Formula; Symmetry; Method; High-frequency dielectric constant ε∞ (r2SCAN); lab value
ZnSc2Se4; Fd-3m; r2SCAN; 8.18; -
scheelite-type potassium perrhenate; -; r2SCAN; 2.64; -
HfTi2O6; P-31m; r2SCAN; 5.73; -
Rb2MgBr4; I4/mmm; r2SCAN; 2.78; -
ordered K0.5Na0.5Br; R-3m; r2SCAN; 2.62; -
brannerite-type thorium titanate; -; r2SCAN; 5.05; -
HgXe; Pm-3m; r2SCAN; 3.26; -
PbB2O3F2; P31m; r2SCAN; 3.28; -
Fr3AlCl6; R-3c; r2SCAN; 2.50; -
AlPO4; C2; r2SCAN; 1.66; AlPO4 (P3221): electronic permittivity 2.32 (in the basal plane, optical value quoted from Weber's handbook)
LiBC2O4F2; Cmcm; r2SCAN; 2.11; -
IrTeBr; C2/m; r2SCAN; 8.98; -
Na2WO4; Fd-3m; r2SCAN; 2.69; -
K2Ga2GeAs4; Ibam; r2SCAN; 7.83; -
LiYSe2; R-3m; r2SCAN; 6.00; -
NaAl3P2Se2; P-4m2; r2SCAN; 5.39; -
Si3ON3H; Cc; r2SCAN; 3.06; -
Ac2SeF4; R-3m; r2SCAN; 3.72; -
CaFe2O4-type strontium scandate; -; r2SCAN; 4.19; -
SrZrO3; Pnma; r2SCAN; 4.25; -
LaI3 (lanthanum iodide); P6_3/m; r2SCAN; 5.19; -
Bi4O7; P-1; r2SCAN; 6.10; -
KPdPS4; P4_2/mnm; r2SCAN; 4.14; -
Al3B2P5O20; P2_1; r2SCAN; 2.27; -
MgP2; P2_1/c; r2SCAN; 7.42; -
KAlSiS4; I-4; r2SCAN; 3.47; -
SrCaCu4S4; P2/m; r2SCAN; 7.44; -
wurtzite-stannite Cu2CdGeS4; Pmn21; r2SCAN; 7.84; -
NaCaBr3; R-3; r2SCAN; 2.86; -
cubic lithium sulfide; -; r2SCAN; 3.63; -
Cs2ScInF6; Fm-3m; r2SCAN; 2.70; -
CaIn2S4; P-3m1; r2SCAN; 5.17; -